Simulation summary

With LAK, we obtain for RbCuZrS3 (Cmcm) a heat of formation of -1.50 eV/atom.
When MoO3 (Pnma) is measured, the formation enthalpy is -745 kJ/mol (orthorhombic, 298 K). With rVV10, we obtain for alpha-molybdenum trioxide a heat of formation of -2.08 eV/atom.
Measurements on ZrAl2 (P63/mmc) find a formation enthalpy of -168.9 kJ/mol (C14 Laves, MgZn2 type (hP12), 298 K, solution calorimetry in liquid Al). Calculations on C14 zirconium dialuminide with BEEF-vdW yield a heat of formation of -0.56 eV/atom.
Measurements on CuSO4 (Pnma) find a formation enthalpy of -184 kcal/mol (298 K, anhydrous crystalline). With DFT (r2SCAN), we obtain for chalcocyanite (copper sulfate) a heat of formation of -1.22 eV/atom.
Calculations on rhombohedral Tl3AsSe3 (thallium arsenic selenide) (R3m) with HSE06, corrected for spin-orbit coupling yield a heat of formation of -0.29 eV/atom.
In the lab, GeS2 (P21/c) shows a formation enthalpy of -125 kJ/mol (at 298 K, by fluorine bomb calorimetry). With PBE0, we obtain for orthorhombic germanium disulfide (remark: it relaxed far from the starting structure) a heat of formation of -0.40 eV/atom.
Calculations on monoclinic Tl2TeI6 (P21/c) with LAK yield a heat of formation of -0.46 eV/atom.
With DFT (PBEsol), we obtain for monoclinic Ga4SnSe7 (Pc) a heat of formation of -0.54 eV/atom.
When YIr2 (Fd-3m) is measured, the formation enthalpy is -178 kJ/mol (give or take 0.029, by direct-synthesis calorimetry). Calculations on C15 YIr2 with rev-vdW-DF2 yield a heat of formation of -0.82 eV/atom.
With vdW-DF-cx, we obtain for tetragonal HoAu2 (I4/mmm) a heat of formation of -0.92 eV/atom.
With HSEsol, we obtain for monoclinic Bi2Hg3S2Cl8 (C2/m) a heat of formation of -0.81 eV/atom.
Calculations on K4Ge(P2S6)2 (C2/c) with rev-vdW-DF2 yield a heat of formation of -0.70 eV/atom.
Experiment gives H3PO4 (P21/c) a formation enthalpy of -1279 kJ/mol (single crystal, 298.15 K, relative to white phosphorus). Calculations on H3PO4 (P21/c) with B3LYP yield a heat of formation of -1.57 eV/atom.
In the lab, EuTe (Fm-3m) shows a formation enthalpy of -389.9 kJ/mol. With rVV10, we obtain for rock-salt europium telluride (Fm-3m) a heat of formation of -1.67 eV/atom.
Calculations on SrMg3SiN4 (I41/a) with BLYP yield a heat of formation of -1.03 eV/atom.
Calculations on cubic YbAl2 (ytterbium dialuminide) (Fd-3m) with DFT (PBEsol) yield a heat of formation of -0.44 eV/atom.
Calculations on CsBa2SnS4Cl (P21/c) with revPBE yield a heat of formation of -1.53 eV/atom.
Experiment gives CuCl2 (C2/m) a formation enthalpy of -218 kJ/mol (298 K). With vdW-DF3-opt2, we obtain for tolbachite (CuCl2) (C2/m) a heat of formation of -0.68 eV/atom.
In experiments on EuSe (Fm-3m), the formation enthalpy is -450.4 kJ/mol, or -2.334 eV/atom (298.15 K, derived from mean atomisation enthalpy, Knudsen effusion mass spectrometry). With r2SCAN+D4, we obtain for rock-salt europium selenide (Fm-3m) a heat of formation of -2.35 eV/atom.
Experimentally, SnSe (Pnma) has a formation enthalpy of -21.7 kcal/mol (298 K, hot-zone calorimetry). Calculations on orthorhombic tin selenide (Pnma) with r2SCANh yield a heat of formation of -0.45 eV/atom.
Experimentally, CeO2 (Fm-3m) has a formation enthalpy of -1090.4 kJ/mol (cubic, 298 K). Calculations on ceria (CeO2) (Fm-3m) with rVV10 yield a heat of formation of -3.67 eV/atom.
Experiment gives AgCl (Fm-3m) a formation enthalpy of -127.07 kJ/mol (chlorargyrite, 298.15 K). Calculations on rock-salt silver chloride with DFT (LDA) yield a heat of formation of -0.51 eV/atom.
Calculations on tetragonal LaAgSb2 (P4/nmm) with PBE+D3 yield a heat of formation of -0.78 eV/atom.
Experiment gives Li2ZrO3 (C2/c) a formation enthalpy of -3.0442 eV/atom (298 K). Calculations on monoclinic Li2ZrO3 (C2/c) with DFT (r2SCAN) yield a heat of formation of -2.96 eV/atom.
When CsBr (Pm-3m) is measured, the formation enthalpy is -395 kJ/mol (298 K). Calculations on B2 cesium bromide with DFT (PBE) yield a heat of formation of -1.77 eV/atom.
In the lab, CuFe2O4 (phase not stated) shows a formation enthalpy of -230.69 kcal/mol (single crystal, 298 K). Calculations on inverse spinel CuFe2O4 (Imma) with DFT (PBEsol) yield a heat of formation of -1.07 eV/atom.
In experiments on Nb3Pb (Pm-3n), the formation enthalpy is -41.6 kJ/mol (high-temperature direct synthesis calorimetry). With BEEF-vdW, with its ensemble's spread, we obtain for A15 Nb3Pb a heat of formation of 0.16 eV/atom.
As measured, Mo3Si (Pm-3n) has a formation enthalpy of -116.4 kJ/mol (298 K, Knudsen effusion). Calculations on Cr3Si-type trimolybdenum silicide with B3LYP yield a heat of formation of -0.19 eV/atom.
Measurements on LiBr (Fm-3m) find a formation enthalpy of -83.9 kcal/mol, or -1.82 eV/atom (NaCl type, 298 K). Calculations on rock-salt LiBr (Fm-3m) with DFT (PBE) yield a heat of formation of -1.55 eV/atom.
In experiments on ZnWO4 (P2/c), the formation enthalpy is -294.6 kcal/mol, or -2.129 eV/atom (sanmartinite, 298 K). With BEEF-vdW, with its ensemble's spread, we obtain for monoclinic ZnWO4 (zinc tungstate) (P2/c) a heat of formation of -1.94 eV/atom.
Measurements on CsF (Fm-3m) find a formation enthalpy of -530.8 kJ/mol (B1, 298 K). With PBE0, we obtain for rock-salt CsF (Fm-3m) a heat of formation of -2.72 eV/atom.
With DFT (LDA), we obtain for monoclinic Li2In2SiS6 (Cc) a heat of formation of -0.90 eV/atom.